1. monoclinic HfVSi₂O₇ (C2, no. 5): DFT (LDA) total magnetic moment per atom 0.3 μB/atom
2. triclinic Mo₃Se₃S₂Te (P1, no. 1), lattice parameters set to Hf₃Se₃S₂Te values: r²SCAN+rVV10 lowest zone-centre optic mode frequency (negative when imaginary) 37.58 cm-1
3. tetragonal KGaPo₂ (I4/mcm, no. 140): DFT-r2SCAN calculated E_gap 0.6 eV
4. tetragonal TaVCu₆Zn₄ (I4/mmm, no. 139), +2.4% [110]/[001] shear strain: DFT-PBEsol density of states N(E) averaged over approximately E_F ± 0.4 eV 0.488 states/eV per atom, E(ε) − E(0) 2.270 meV per atom, stress in shear 2.400 GPa
5. tetragonal LaCo₂Ge₂ (I4/mmm, no. 139): optB88-vdW lowest zone-centre optic mode frequency (negative when imaginary) 129.2 cm-1
6. 4H-germanium: GW (G0W0@HSE06) calculated E_g^dir 0.789 eV
7. rhombohedral FrBiBr₆ (R3̄, no. 148): mBEEF mean atomic volume 40 Å^3/atom
8. rhombohedral HfSn₂Te₆ (R3̄, no. 148), under an applied pressure of 2 GPa: HSE06+D3(BJ) density of states N(E) averaged over approximately E_F ± 0.2 eV 0.456 states/eV per atom
9. monoclinic tungsten trioxide (P2₁/c, no. 14): DFT-r2SCAN unit-cell parameter a 7.632 angstrom, unit-cell edge length b 7.394 angstrom, cell parameter along the c axis 10.69 angstrom, D_calc 7.152 g/cm^3, angle between the a and c axes of the conventional cell 134.5 degrees, first-shell O bond distance (max.) 1.982 angstrom; vs observed: a = 7.297, b = 7.528, c = 7.68 Å (monoclinic, powder, P21/n setting, XRD Rietveld refinement, on the paper's own axes), density = 7.2 g/cm³ (monoclinic)
10. rhombohedral ordered Ga₀.₅Al₀.₅P (R3m, no. 160), +0.75% biaxial strain parallel to (0001): DFT-r2SCAN (remark: without LO-TO splitting) top zone-centre optical mode 436 cm-1
11. tetragonal CsCaBN₂ (I4̄m2, no. 119): DFT (LDA) mean atomic volume 23 Å^3/atom
12. BaAg2GeSSe3 (P1), +1% uniaxial strain along [100]: DFT-HSE06 first-shell S bond distance (max.) 2.825 angstrom, avg. transverse strain ε_T -0.259 %